DFT results

compound  space group  system  experiment  functional  V/N [Å³/atom]
trigonal Mo2SSe2Te  P3m1  ordered P3m1 structure with 23% unlike-atom pairs  -  MACE-MPA-0+D3(BJ) (machine-learned potential)  20.7
PbZn5SeTe5  P3m1  -  -  MACE-MPA-0 (machine-learned potential)  31.3
MgGd4Ga12  Im-3m  -  -  PBE+U  20.2
rhombohedral ordered AlAs0.75Sb0.25  R3m  under an applied pressure of 8 GPa  -  GFN1-xTB (tight binding)  20.6
Ca2TiSnO6  Pmm2  at 4 GPa  -  PBEsol  12.2
Sn3SSe2  P-3m1  at 4.5 GPa  -  vdW-DF-C09  24.6
trigonal WReS3Se  P3m1  -  -  PBE+D3(BJ)  17.8
ZrHfSiGe  Pmm2  -  -  PBE  18.7
monoclinic Ag3Cu5O4  Cm  +1.6% [001] uniaxial strain  -  PET-MAD-S 1.6+D3(BJ) (machine-learned potential)  14.1
rhombohedral ScInO3  R32  +1% isotropic strain within the (0001) plane  -  SevenNet-0 (machine-learned potential)  12.8
tetragonal K2Zn6O7  P42/mnm  -2.4% isotropic strain within the (001) plane  unstrained K2Zn6O7 (P42nm): volume = 13.20 Å³/atom (diffraction)  PBEsol  12.7
tetragonal Ba2TiZrO6  P4/mmm  under an applied pressure of 4.5 GPa  -  rigid-ion Morse (force field)  13.5
hexagonal Co2Pt2SiGe  P-6m2  -  -  PBEsol  13.0
La3ScMn2O8  P4mm  -  -  PBE+U  14.3
monoclinic AuGaPAs  Pm  -  -  PET-MAD-S 1.6 (machine-learned potential)  21.9
monoclinic InGaAl2As3Sb  P21  under an applied pressure of 4.5 GPa  -  PET-MAD-S 1.6 (machine-learned potential)  24.0
Pb2Sn3C5  C2  -  -  PBE  17.5
stannite Cu2CoSiS4  -  under an applied pressure of 5 GPa  Cu2CoSiS4 (I-42m) at ambient pressure: volume = 17.87 Å³/atom (diffraction)  PBEsol  16.1
tetragonal Fe9PtNi2  P4/mmm  -  -  PBE  12.2
orthorhombic RuCo2PdSi8  Pmmm  under an applied pressure of 12 GPa  -  PBEsol  13.0
tetragonal CoFeNi2  P4mm  -1% [001] uniaxial strain  -  EAM (force field)  11.1
Nb2MoReS8  Pmm2  -0.8% uniaxial strain along [100]  -  PBE+D3(BJ)  17.6
trigonal In6P5As  P3m1  -  -  GFN1-xTB (tight binding)  26.9
monoclinic CoSeO4F  C2/c  -  -  PBE+U  13.1
rhombohedral CuZnPb2O6  R3  -  -  SevenNet-0 (machine-learned potential)  12.6
PbZrO3  Pnma  -  PbZrO3 (Pbam): volume = 14.27 Å³/atom (100 K, diffraction)  PBEsol  13.9
tetragonal Hf2ZrTiO8  P-42m  +1.5% [100] uniaxial strain  -  PET-OMAD-S (machine-learned potential)  10.7
InTe  R3m  -1.2% biaxial strain in the (0001) plane  unstrained InTe (Fm-3m): volume = 29.22 Å³/atom (diffraction)  PET-OMAD-S+D3(BJ) (machine-learned potential)  32.2
cubic perovskite BaMoO3  Pm-3m  -  -  PBE  13.4
monoclinic MoSeS  C2/m  -1% isotropic strain within the (100) plane  -  r²SCAN+D3(BJ)  18.9
dhcp Co  P63/mmc  -  Co (Fm-3m): volume = 11.13 Å³/atom (291 K, diffraction)  PBEsol  10.4
monoclinic W2Mo2SSe7  Pm  -  -  PBE+D3(BJ)  19.5